Computed values

Within HSE06+D3, C22H24S2 (space group P-1, triclinic) (at 1 gigapascals) is found to have a lattice constant a of 4.394 Å, a lattice constant b of 7.589 Å, a lattice constant c of 12.67 Å, a density of 1.403 g/cm³, a mean distance to the nearest neighbour of 1.165 Å and a shortest distance from S to its first shell of neighbours of 1.719 Å.

Within r2SCAN, WZrN2 (space group P-6, hexagonal) ((0001) plane strained biaxially by -1%) is found to have a lattice constant a of 5.220 Å, a lattice constant c of 5.894 Å, a density of 10.85 g/cm³, a mean distance to the nearest neighbour of 2.092 Å, a shortest distance from W to its first shell of neighbours of 1.995 Å and a longest distance from W to its first shell of neighbours of 2.149 Å.

NbTiVS6 (space group Cm, monoclinic) (-1.5% uniaxial deformation along [010]) was studied in rev-vdW-DF2, where its lattice constant a equals 17.09 Å, its lattice constant b equals 3.228 Å, its lattice constant c equals 6.235 Å, its density equals 3.890 g/cm³, its mean distance to the nearest neighbour equals 2.407 Å and its shortest distance from Ti to its first shell of neighbours equals 2.402 Å.

Within PBEsol, FeMoSrP2 (space group I-4m2, tetragonal) (parallel magnetic moments) is found to have a lattice constant a of 3.862 Å, a lattice constant c of 11.96 Å, a density of 5.611 g/cm³ and a mean distance to the nearest neighbour of 2.513 Å.

As measured, unstrained Sb2SeTe2 (rhombohedral tetradymite, R-3m) has a = 4.178, c = 29.896 Å (300 K, hexagonal setting, powder XRD). tetradymite-type Sb2SeTe2 ((11-20) plane strained biaxially by -1%) was studied in r²SCAN+D3(BJ), where its lattice constant a equals 4.170 Å, its lattice constant c equals 30.01 Å, its density equals 6.323 g/cm³, its mean distance to the nearest neighbour equals 2.971 Å, its shortest distance from Te to its first shell of neighbours equals 2.967 Å and its longest distance from Te to its first shell of neighbours equals 2.977 Å.

Within PBEsol, NiCoFe2Mn (space group Fmm2, orthorhombic) (+1% uniaxial deformation along [010]) is found to have a lattice constant a of 2.804 Å, a lattice constant b of 3.902 Å, a lattice constant c of 19.57 Å, a density of 8.818 g/cm³, a mean distance to the nearest neighbour of 2.400 Å and a shortest distance from Fe to its first shell of neighbours of 2.396 Å.

Y3Ta2N5O2 (space group I4/mmm) (at 15 GPa) was studied in HSE06, where its lattice constant a equals 3.926 Å, its lattice constant c equals 19.31 Å, its density equals 8.153 g/cm³, its mean distance to the nearest neighbour equals 2.070 Å, its shortest distance from N to its first shell of neighbours equals 1.939 Å and its longest distance from N to its first shell of neighbours equals 1.970 Å.

Experiment gives C4H12Al2B12Cl12 (P21/c) a = 8.907, b = 10.447, c = 14.033 Å (single crystal, 100 K, single-crystal X-ray diffraction, on the paper's own axes). Within HSE06+D3, C4H12Al2B12Cl12 (space group P21/c, monoclinic) is found to have a lattice constant a of 8.954 Å, a lattice constant b of 10.42 Å, a lattice constant c of 14.22 Å, a density of 1.687 g/cm³, a mean distance to the nearest neighbour of 1.521 Å and a β of the conventional cell of 96.84 °.

Within PBEsol, Ir2MnTa (space group Pmmm, orthorhombic) ((001) plane strained biaxially by +0.75%) (remark: not the ground state) is found to have a lattice constant a of 3.782 Å, a lattice constant b of 3.905 Å, a lattice constant c of 3.861 Å, a density of 18.07 g/cm³, a mean distance to the nearest neighbour of 2.702 Å and a shortest distance from Mn to its first shell of neighbours of 2.702 Å.

Experimentally, C30H12O4 (P-1) has a = 8.91, b = 9.404, c = 11.968 Å (single crystal, 100 K, synchrotron single-crystal X-ray diffraction, on the paper's own axes). Within HSE06+D3, C30H12O4 (space group P-1, triclinic) (at 4 gigapascals) is found to have a lattice constant a of 8.538 Å, a lattice constant b of 9.061 Å, a lattice constant c of 11.30 Å, a density of 1.909 g/cm³, a mean distance to the nearest neighbour of 1.208 Å and a shortest distance from H to its first shell of neighbours of 1.073 Å.

In experiments on Li2O (Fm-3m), the density is 2.013 g/cm³ (given as specific gravity). Within r2SCAN, anticotunnite Li2O is found to have a lattice constant a of 5.044 Å, a lattice constant b of 3.096 Å, a lattice constant c of 5.821 Å, a density of 2.183 g/cm³ and a mean distance to the nearest neighbour of 1.943 Å.

Within PBEsol, Pt5Mn3 (space group P2/m, monoclinic) ((001) plane strained biaxially by +1%) is found to have a lattice constant a of 5.477 Å, a lattice constant b of 3.896 Å, a lattice constant c of 5.399 Å, a density of 16.44 g/cm³, a mean distance to the nearest neighbour of 2.674 Å and a shortest distance from Mn to its first shell of neighbours of 2.657 Å.

When Pd3S (orthorhombic high-temperature phase, Ama2) is measured, the density is 9.58 g/cm³ (quenched, direct density measurement). Pd3S (space group Cmcm, orthorhombic) was studied in r2SCAN, where its lattice constant a equals 7.358 Å, its lattice constant b equals 5.354 Å, its lattice constant c equals 6.406 Å, its density equals 9.246 g/cm³, its mean distance to the nearest neighbour equals 2.321 Å and its shortest distance from S to its first shell of neighbours equals 2.301 Å.

Cs2SCl4Br2 (space group I4/mmm, tetragonal) was studied in HSE06, where its lattice constant a equals 7.593 Å, its lattice constant c equals 10.34 Å, its density equals 3.339 g/cm³ and its mean distance to the nearest neighbour equals 2.667 Å.

Zr2Ti2O (space group P4/mmm, tetragonal) ((110) plane strained biaxially by +0.8%) was studied in r2SCAN, where its lattice constant a equals 4.526 Å, its lattice constant c equals 4.114 Å, its density equals 5.797 g/cm³, its mean distance to the nearest neighbour equals 2.340 Å, its shortest distance from Zr to its first shell of neighbours equals 2.263 Å and its longest distance from Zr to its first shell of neighbours equals 2.263 Å.

Within r2SCAN, Hg3MgS2Se2 (space group R3m, rhombohedral) is found to have a lattice constant a of 4.253 Å, a lattice constant c of 41.33 Å, a density of 6.527 g/cm³, a mean distance to the nearest neighbour of 2.563 Å, a shortest distance from Hg to its first shell of neighbours of 2.573 Å and a longest distance from Hg to its first shell of neighbours of 2.684 Å.